First-principles data

Task: estimate the r2SCAN+D3(BJ) result for In₃GaSe₃S [Cm, No. 8].
Answer: unit cell dimension a 16.81 angstrom, unit cell dimension b 3.896 angstrom, c-axis lattice parameter 6.787 angstrom, ρ 5.161 g/cm^3, mean nearest-neighbour (NN) spacing 2.536 angstrom and β (conventional cell) 98.39 degrees

Task: estimate the DFT (PBEsol) result for intermetallic PdZnAl₄ [R-3m, No. 166].
Answer: DOS within ~0.4 eV of EF 0.302 states/eV per atom

When SrTiO3 (I4/mcm) is measured, the band gap is 3.22 eV (perovskite, single crystal, 8 K, photoluminescence).
Task: estimate the r2SCANh result for antiferrodistortive strontium titanate.
Answer: calculated energy band gap 3.1 eV

Task: estimate the DFT (PBEsol) result for the (0001) surface plane of indium copper oxide InCu₃O₂ [R-3m, No. 166] (film 6.5 angstroms in thickness) (remark: doubtful: it includes the strain energy of another functional's geometry).
Answer: surface energy per unit area 0.2 J/m²